DFT results

[PBE] ZrVS4, 2D form: DOS within ~0.2 eV of EF = 0.503 states/eV per atom, spin polarization near the Fermi level = 81.77 %, largest atomic spin magnetic moment = 0.959 μ_B
[LDA] K2Ca2AsBi in P4mm: lowest zone-centre optic mode frequency (negative when imaginary) = 42.30 cm-1
[GW (G0W0 from PBEsol)] CaTiO3 in P4mm, using the PbTiO3 cell parameters: calculated VBM–CBM gap = 4.50 eV; vs experiment: unstrained CaTiO3 (Pnma): band gap 3.62 eV
[PBE] CaZn2Sb2 in P-3m1, at 4 GPa: volume = 24.2 A^3/atom; vs experiment: CaZn2Sb2 (P-3m1) at ambient pressure: volume 25.50 Å³/atom (diffraction)
[PBE] InS, 2D form: mean in-plane stiffness (2D Young's modulus) = 53.86 N/m
[WC] Al2SbAs in R3m, -0.8% biaxial strain in the (0001) plane (remark: doubtful: it includes the strain energy of another functional's geometry): strain-induced change in total energy = -2.503 meV/atom
[vdW-DF-cx] ZrAl in P4/mmm: calculated VBM–CBM gap = 0.00 eV; vs experiment: ZrAl (Cmcm): band gap 0 eV (metallic, no gap)
[PBE] Sc6InN7 in R-3m, under uniaxial strain of +2.25% in the [11-20] direction, other dimensions fixed (remark: doubtful: the gap is so narrow that the bands may be inverted): harmonic mean of the directional hole effective masses = 0.403 mₑ